{"formula": "CsRb₃I₂Br₂", "sg": "I4/mmm", "xc": "SevenNet-0 (machine-learned potential)", "volume [Å³/atom]": 50.3}
{"formula": "InAlO₃", "sg": "Pm-3m", "case": "4 GPa", "xc": "r2SCAN meta-GGA", "volume [Å³/atom]": 9.7}
{"formula": "Li₂NbOsO₆", "sg": "R3", "xc": "DFT (PBEsol)", "remark": "doubtful", "volume [Å³/atom]": 10.3}
{"formula": "Sn3Si7", "sg": "I-4m2", "case": "+1.5% uniaxial strain along [001], other dimensions held", "xc": "PET-OMAD-S (machine-learned potential)", "strain energy [meV atom⁻¹]": 1.588, "uniaxial normal stress (compression negative) [GPa]": 1.449}
{"formula": "YSc₂InN₄", "sg": "P4mm", "case": "-0.75% (001) biaxial strain", "xc": "GW (G₀W₀@PBE)", "computed lowest direct bandgap [eV]": 1.137}
{"formula": "Mn₃GaN", "sg": "Pm-3m", "xc": "DFT (PBEsol)", "lattice parameter a [Å]": 3.726, "calculated density [g/cc]": 7.981, "average nearest-neighbor distance [Å]": 2.017, "measured": "a = 3.922 Å (cubic antiperovskite, powder, 198 K, high-energy X-ray PDF refinement)"}
{"formula": "Sn2Si4C5Ge", "sg": "Pm", "case": "+0.5% uniaxial strain along [100]", "xc": "PET-OMat-S (machine-learned potential)", "volume [Å³/atom]": 13.9}
{"formula": "demicheleite-(Cl) (BiSCl)", "sg": "Pnma", "case": "+1% (001) biaxial strain", "xc": "PBE0@PBE", "computed Eg [eV]": 3.13, "measured": "unstrained BiSCl (SbSI type, Pnma): band gap 1.89 eV"}
{"formula": "CaSrHf2O6", "sg": "Pmm2", "xc": "DFT (PBE)", "remark": "without LO-TO splitting", "highest-frequency Γ mode without LO–TO splitting [cm⁻¹]": 763}
{"formula": "In3P2Sb", "sg": "C222", "xc": "PET-OMAD-S (machine-learned potential)", "formation energy from the elements [eV per atom]": -0.13}
{"formula": "tetragonal PbTiO3", "sg": "P4mm", "xc": "DFT (PBE)", "remark": "doubtful: it includes the strain energy of another functional's geometry", "formation energy from the elements [eV per atom]": -2.29, "measured": "formation enthalpy -1145.2 kJ/mol (tetragonal, 298 K)"}
{"formula": "Ga₂B₂N₃As", "sg": "P-6m2", "xc": "MACE-MPA-0 (machine-learned potential)", "remark": "doubtful: it includes the strain energy of another functional's geometry", "formation energy from the elements [eV per atom]": 0.29}
{"formula": "NaHg₂", "sg": "P6/mmm", "xc": "LAK", "volume [Å³/atom]": 29.8, "measured": "volume 23.58 Å³/atom (diffraction)"}
{"formula": "VSnPtSe₆", "sg": "P3m1", "case": "ε_biax = +2% in the (0001) plane, all other strains zero", "xc": "rev-vdW-DF2", "average nearest-neighbor distance [Å]": 2.616, "shortest Pt–neighbor distance in the first coordination shell [Å]": 2.540, "maximum first-shell Pt–neighbour separation r_max [Å]": 2.544}
{"formula": "TaCu", "sg": "Pm-3m", "case": "optimized from the CsCl prototype", "xc": "PET-OMat-S (machine-learned potential)", "volume [Å³/atom]": 15.1}
{"formula": "ordered KCl₀.₅Br₀.₅", "sg": "R-3m", "xc": "MACE-MPA-0 (machine-learned potential)", "volume [Å³/atom]": 35.1}
{"formula": "Au₂PbSnO₄", "sg": "P-3m1", "case": "5 GPa", "xc": "PW91", "computed Eg [eV]": 0.00}
{"formula": "ZnS", "sg": "P6₃/mmc", "xc": "DFT (PBE)", "formation energy from the elements [eV per atom]": -0.47, "measured": "ZnS (β, F-43m): formation enthalpy -203 kJ/mol"}
{"formula": "SnWO5", "sg": "Pm", "case": "+0.75% biaxial strain in the (001) plane", "xc": "SevenNet-0 (machine-learned potential)", "strain energy [meV atom⁻¹]": 1.021, "average in-plane stress (tensile positive) [GPa]": 1.597}
{"formula": "c-BN", "case": "+2% (001) biaxial strain", "xc": "DFT (PBE)", "strain energy [meV atom⁻¹]": 12.32, "average in-plane stress (tensile positive) [GPa]": 16.27}
{"formula": "γ-Li₃PO₄", "xc": "DFT-LDA", "remark": "doubtful", "hole effective mass mh* harmonically averaged over directions [m_0]": 3.917}
{"formula": "cubic perovskite PbSnO3", "sg": "Pm-3m", "case": "started as Pm-3m", "xc": "DFT-LDA", "volume [Å³/atom]": 13.0, "measured": "PbSnO3 (Fd-3m): volume 15.39 Å³/atom (diffraction)"}
{"formula": "Sc₂InAl₃N₆", "sg": "Cm", "case": "ε_biax = -4.5% in the (001) plane, all other strains zero", "xc": "r2SCAN meta-GGA", "computed Eg [eV]": 2.02}
{"formula": "CsBr", "sg": "Fm-3m", "case": "in the CsCl lattice", "xc": "PBE+D3", "remark": "doubtful", "hole effective mass mh* harmonically averaged over directions [m_0]": 1.353}